DFT results

Rb2Pd3Se4 [Fddd, No. 70], +1% uniaxial strain along [010], other dimensions held / vdW-DF-C09 / computed E_g 0.9 eV
VAl [P-6m2], on the lattice of TiAl / PET-OMat-S (machine-learned potential) / softest optical mode frequency at q = 0 (negative if unstable) 179.5 1/cm
MnFe2Si [Fm-3m, No. 225] / LDA / cell volume per atom 10 Å3/atom; vs lab value: volume 10.92 Å³/atom (diffraction)
polar orthorhombic HfO2 [Pca2_1, No. 29], -2% biaxial strain in the (001) plane / SevenNet-0 (machine-learned potential) / energy relative to the unstrained structure 12.51 meV per atom / mean in-plane stress σ_∥ (positive = tensile) -9.050 GPa
ZrTiO4 [C2, No. 5] / PBEsol / conduction-band effective mass 1.16 m0
SnZnS2 [P-4m2] / PET-OMat-S (machine-learned potential) / cell volume per atom 26 Å3/atom
La4MgOS6 [P6_3mc, No. 186] / PBE0 / computed E_g^dir 4.654 eV
CaCl2-type CaBr2, -1.2% biaxial strain in the (100) plane / vdW-DF-cx (remark: without LO-TO splitting) / ω_max(Γ) 223 1/cm
Ti3VO8 [C2/m, No. 12], +3% uniaxial strain along [010] / PBE (remark: doubtful) / N(E) within ~0.4 eV of E_F 0.274 states/eV per atom / spin polarization near the Fermi level 89.84 %
AuScO2 [P3m1, No. 156] / PBE (remark: doubtful: it includes the strain energy of another functional's geometry) / formation energy from the elements -1.6 eV/atom
MnRhGe [P-62m, No. 189], -1% uniaxial strain along [1-100] / PBEsol / N(E) within ~0.2 eV of E_F 0.527 states/eV per atom / spin polarization near the Fermi level -39.54 % / largest atomic spin magnetic moment 3.470 μB / energy relative to the unstrained structure 0.667 meV per atom / stress along the uniaxial loading direction (positive for tension) -1.379 GPa
Ti2TaVC4 [C2/m, No. 12], -4.5% biaxial strain in the (001) plane / PBEsol / largest Ti–ligand distance in the first coordination shell 2.228 Å / out-of-plane strain ε_⊥ for the (001) orientation 2.668 %